Simulation summary

According to GGA-PBEsol, ordered In0.25Al0.75P0.5Sb0.5 (P-4m2) (using the InGa3P2Sb2 cell parameters) has a theoretical Eg^dir of 1.033 eV.
According to HSE, ordered Ba0.5Sr0.5Pb2As2 (P2/m) (remark: doubtful: the gap is so narrow that the bands may be crossed or inverted) has a theoretical Eg^dir of 0.133 eV.
At the QSGW level, silver selenogallate (P-4m2) shows a theoretical Eg^dir of 1.505 eV. In the lab, AgGaSe2 (I-42d) shows a band gap of 1.8 eV (powder, optical band gap).
According to LMBJ, Hf2ZrTiO8 (Cmm2) (-2.4% biaxial strain in the (001) plane) has a theoretical Eg^dir of 3.881 eV.
At the HSE level, Ga3VO7 (R3m) ((11-20) in-plane biaxial strain of +2%) shows a theoretical Eg^dir of 4.968 eV.
At the DD-RSH-CAM level, beta-trisilicon tetranitride ([0001]–[1-100] shear strain: +3.38%) shows a theoretical Eg^dir of 7.236 eV. In the lab, unstrained Si3N4 (cubic spinel, Fd-3m) shows a band gap of 4.8 eV (powder, soft X-ray absorption and emission spectroscopy).
According to revPBE0+SOC, NaSc2BiO6 (R3) has a theoretical Eg^dir of 4.279 eV, a Voigt–Reuss–Hill shear modulus of 60.41 GPa, a Young's modulus (Voigt–Reuss–Hill average) of 155.6 GPa, an elastic tensor component C11 of 223.6 GPa, an elastic tensor component C12 of 100.6 GPa and an elastic tensor component C13 of 67.65 GPa.
According to HSE, ordered In0.8Ga0.2P0.8Sb0.2 (Imm2) (P = 1.5 GPa) has a theoretical Eg^dir of 0.890 eV.
According to GW (G₀W₀@r²SCAN), CsBrI2 (R-3m) has a theoretical Eg^dir of 3.712 eV.
At the HISS level, ordered Mg0.5Hg0.5Se (Pmn21) shows a theoretical Eg^dir of 1.829 eV.
According to M06-2X, In6As5Sb (P3m1) has a theoretical Eg^dir of 2.308 eV.
At the HISS+SOC level, Cu2CdGeS2Se2 (C2) shows a theoretical Eg^dir of 1.820 eV and a direction-averaged hole mass mh (harmonic mean) of 0.357 m₀.